* D019 Ir3W, Sb substitutional on W, doped with 25% antimony: DFT-PBEsol density of states within about 0.4 eV of the Fermi level 0.539 states/eV per atom
* Ga2B3P5 (Cm): DFT-HSE06 calculated band gap 1.3 eV
* wurtz-stannite CdAg2GeS4, Mo substitutional on Ag, 1 out of 8: evGW0@r2SCAN calculated widest gap near the Fermi level 0.781 eV, calculated gap between filled and empty levels 0.781 eV; vs experiment: undoped CdAg2GeS4 (orthorhombic, Pna2_1, Pna21): band gap = 2.32 eV
* ZnRhTi (P-3m1), Hf substitutional on Ti, 1 out of 12: DFT-PBEsol density of states within about 0.4 eV of the Fermi level 0.570 states/eV per atom
* TaBiSn2O6 (R3), Ga substitutional on Sn (site 2 of 2), 1 out of 8: DFT-HSE06 (remark: doubtful: it includes the strain energy of another functional's geometry) substitution energy 0.7 eV
* NbRuCu (I4mm), (110) surface, 6.8 Å film: DFT-PBEsol surface energy 2.2 J/m²
* Zn4Se3Te (Pmm2), neutral Se vacancy (site 1 of 2), pure-element reservoirs, 32-atom supercell: MACE-MPA-0+D3(BJ) (machine-learned potential) formation energy 2.6 eV
* NiRh5S8 (I-4m2), neutral Rh vacancy (4-fold site), pure-element reservoirs, 28-atom supercell: DFT-PBEsol formation energy 1.5 eV
* Hf7C3 (R-3m), Ta substitutional on Hf (site 4 of 4), 1 out of 28: optB88-vdW density of states within about 0.4 eV of the Fermi level 0.623 states/eV per atom
* Nb3ZrCN3 (P3m1), (11-20) slab, 7.6 Å slab: DFT-HSE06 calculated band gap 0.0 eV
* Mg7In (Fm-3m), neutral Mg vacancy (next to 12 Mg), 64-atom cell: DFT-r2SCAN mean outward shift of the defect site's first shell of neighbours 0.003 Å, largest shift of a host atom 0.029 Å
* ferroelectric NbLiO3, Y substitutional on Nb, 1 out of 8: DFT-HSE06 calculated widest gap near the Fermi level 2.309 eV, calculated gap between filled and empty levels 2.047 eV, net spin moment of the cell 2 μB, largest spin moment on one atom 0.786 μB; vs experiment: undoped NbLiO3 (R3c): optical gap = 3.91 eV (UV absorption edge at an absorption coefficient of 20 cm-1)
* CoFe6 (R-3m), neutral C interstitial, 28 atoms/cell: DFT-r2SCAN density of states within about 0.4 eV of the Fermi level 0.450 states/eV per atom, spin polarisation near the Fermi level -25.57 %, net spin moment of the cell 67.29 μB, largest spin moment on one atom 2.764 μB
* ZnAgCaSi2 (I-4m2), Cd substitutional on Ag, 1 out of 5: DFT-r2SCAN substitution energy 0.4 eV
* InHf3N (Cmcm): OFR2 density of states within about 0.4 eV of the Fermi level 0.495 states/eV per atom
* MgCdSe2 (Cm), (010) surface, 6.4 Å film: DFT-HSE06 ionization energy 6.4 eV
* HfW3N2 (P4mm), Bi substituting for W (site 3 of 3), 8.33% Bi: DFT-r2SCAN density of states within about 0.4 eV of the Fermi level 0.293 states/eV per atom
* Pt5InBi (P4/mmm), neutral Pt vacancy (12-fold site), 28-atom cell: DFT-HSE06 density of states within about 0.4 eV of the Fermi level 0.302 states/eV per atom
* Al7AgPt5Ru2 (Cm), Ge substitutional on Al (site 4 of 7), 1 out of 21: DFT-r2SCAN lattice constant a 6.935 Å, lattice constant b 4.001 Å, lattice constant c 18.84 Å, mean distance from the doped site to its 10 nearest neighbours 2.840 Å, change in volume per atom 0.141 %
* PtSn2S5Se (Cm), nanosheet, 2-layer: r2SCAN+D3(BJ) mean distance to the nearest neighbour 2.472 Å, height between the outermost atoms 8.827 Å, mean spacing of the layers 5.848 Å
* Ir2SrAs2 (I4/mmm), (100) slab, 6.1 Å slab: r2SCAN+SOC density of states within about 0.2 eV of the Fermi level 0.548 states/eV per atom
* Al4CdSb4S (R3m), (11-20) slab, 6.5 Å slab: DFT-PBEsol surface energy 0.6 J/m²
* Cr2PdTe4 (I41/amd), Ni substitutional on Cr, 1 out of 8: vdW-DF2 density of states within about 0.4 eV of the Fermi level 0.496 states/eV per atom, spin polarisation near the Fermi level 18.38 %, net spin moment of the cell 18.09 μB, largest spin moment on one atom 2.780 μB
* CrB-type ScSi (Cmcm), Pb substitutional on Sc, 1 out of 14: r2SCAN+SOC density of states within about 0.4 eV of the Fermi level 0.493 states/eV per atom
* GaAl3B2P6 (C2), neutral Cu interstitial, 36-atom cell, from the pure elements: r2SCAN+SOC (remark: doubtful: it includes the strain energy of another functional's geometry) formation energy 2.2 eV
* CrRh2Te4 (C2/m), (001) surface, 17.8 Å film: DFT-HSE06 density of states within about 0.2 eV of the Fermi level 0.284 states/eV per atom, spin polarisation near the Fermi level 40.22 %, largest spin moment on one atom 3.583 μB
* ZnCaSrN2 (I4mm): HISS bulk modulus 82 GPa
* BiSbTe3, sheet: DFT-r2SCAN ionization energy 5.3 eV
* NiPd (C2/m), (001) slab, 4.3 Å slab: DFT-PBEsol mean distance to the nearest neighbour 2.446 Å, distance between the film's outermost nuclei 2.644 Å, shortest distance between two atoms 2.446 Å
* SnCd2Zn4O8 (I4/mmm): DFT-r2SCAN (remark: doubtful) hole mass (harmonic mean over directions) 0.703 m_e
* RbBiF6 (R-3), (11-20) surface, 11.7 Å film: DFT-PBEsol ionization energy 9.7 eV
* CrMnYSi2 (I-4m2): MS1 density of states within about 0.4 eV of the Fermi level 0.450 states/eV per atom, spin polarisation near the Fermi level 9.66 %, largest spin moment on one atom 3.393 μB